formula  symmetry  case  method  volume [Å³ per atom]  experimental value
NaLiTa2O4  P-3m1  +1.6% biaxial strain in the (0001) plane  PBE  10.7  -
PdCoOTe  R3m  -  PBEsol  15.6  -
MgZnO<sub>2</sub>  P3m1  -  rigid-ion Morse (force field)  11.8  -
Al<sub>4</sub>P<sub>3</sub>As  Cm  uniaxial strain ∥ [010]: -3.6%  r2SCAN  20.6  -
C54 titanium digermanide  -  -  PBEsol  15.5  volume 15.97 Å³/atom (diffraction)
HfTiSi<sub>4</sub>  Amm2  -  PET-OMat-S (machine-learned potential)  15.4  -
ZrTiSi4  Amm2  -  PBEsol  15.2  -
Co<sub>2</sub>Pd  P-3m1  -0.75% (0001) biaxial strain  MACE-MPA-0 (machine-learned potential)  12.5  -
NaBiTi<sub>2</sub>O<sub>6</sub> (bismuth sodium titanate)  C2/m  +2% (100) biaxial strain  r2SCAN  15.6  -
Ni<sub>5</sub>Ge<sub>3</sub>  C2/c  -  LDA  11.6  -
In5GaN4As2  P31m  -  BLYP  20.5  -
CoWSi<sub>2</sub>  P4/mmm  -  PBE  12.7  -
ZrTi<sub>3</sub>Si<sub>8</sub>  C222  -  SevenNet-l3i5 (machine-learned potential)  14.8  -
LaScSi<sub>2</sub>O<sub>7</sub>  C2  under 16 GPa pressure  SevenNet-0 (machine-learned potential)  11.3  -
WC-type niobium mononitride  -  -0.8% (10-10) biaxial strain  PBE  10.8  unstrained NbN (P-6m2): volume 10.44 Å³/atom (diffraction)
AgIn  P-3m1  +3% (0001) biaxial strain  PBE  22.6  -
Eu2GaAl3  R-3m  -1.5% biaxial strain in the (0001) plane  MACE-MPA-0 (machine-learned potential)  21.2  -
Na<sub>4</sub>TeO<sub>5</sub>  P-1  -3.6% (100) biaxial strain  PET-OMat-S+D3(BJ) (machine-learned potential)  11.5  unstrained Na4TeO5 (P-1): volume 11.88 Å³/atom (diffraction)
GeSb<sub>2</sub>Te<sub>4</sub> (GST124)  R3m  uniaxial strain ∥ [1-100]: +1.5%  rev-vdW-DF2  31.3  -
RhAl<sub>2</sub>  P4/mmm  -  LDA  16.2  -
C  Fd-3m  at 1.5 GPa  PBEsol  5.6  C (Fd-3m) at ambient pressure: volume 5.67 Å³/atom (313 K, diffraction)
NbW3S7Se  P3m1  +2% uniaxial strain along [1-100]  PBE+D3(BJ)  18.2  -
GeSiO4  P63  -1.5% biaxial strain in the (0001) plane  MACE-MPA-0 (machine-learned potential)  16.7  -
RuCoNiSi6  P3m1  -  PBE  13.7  -
MgCdS2  R-3m  -  SevenNet-l3i5 (machine-learned potential)  19.5  -
AlBSb2  C2/m  -  rev-vdW-DF2  22.1  -
Mn<sub>2</sub>Pd<sub>3</sub>Ag<sub>3</sub>  I4mm  -  PBE  16.1  -
W3NbS8  P-6m2  +3% biaxial strain in the (0001) plane  PBE+D3(BJ)  18.6  -
RuIr  P-6m2  -  PBEsol  13.7  -
AgAl  Pm  +3% biaxial strain in the (001) plane  r2SCAN  16.9  unstrained AgAl (R-3m): volume 17.18 Å³/atom (diffraction)
BaPbPI  Pmm2  -  PBE  49.1  -
ZrTi5N6  C2/m  +1% biaxial strain in the (001) plane  r2SCAN  10.1  -